Computed values

Compound  Symmetry  System  Method  Remark  Result  observed
PbCdTe2  R3m  2D slab, 2 layers  PBE+D3(BJ)  -  calculated Eg^dir 0.923 eV  -
tetragonal silicon(IV) sulfide(110) slab  -  13.3 Å film  PBE0@PBE  -  conduction band minimum below the vacuum level 3.65 eV  -
B1 columbium carbide  -  -  PET-MAD-S 1.6 (machine-learned potential)  -  V/N 11.4 Å³ per atom  volume 11.16 Å³/atom (diffraction)
ZrVMnOs  F-43m  (110) surface, 4.4 Å film  GGA-PBE  doubtful  mean nearest-neighbour (NN) spacing 2.425 Å; height difference between the highest and lowest nuclei in the film 2.749 Å; smallest interatomic separation 2.335 Å  -
B4 zinc monoxide(10-10) slab  -  8.5 Å film  GGA-PBE  -  conduction band minimum below the vacuum level 4.78 eV  electron affinity 4.6 eV (single crystal, (10-10) face, sputtered and annealed, extrapolated to time zero after annealing, ARUPS)
Pt2Ga3  P-3m1  (0001) surface, 5.2 Å film  GGA-PBEsol  -  calculated band gap 0.00 eV  -
InCu3O2(0001) slab  R-3m  6.5 Å film  GGA-PBE  -  specific surface energy 0.07 J m⁻²  -
InPN2  P3m1  2D slab, 3 layers  LDA  -  density of electronic states g(E) within roughly 0.2 eV on either side of the Fermi level 0.223 states/eV per atom  -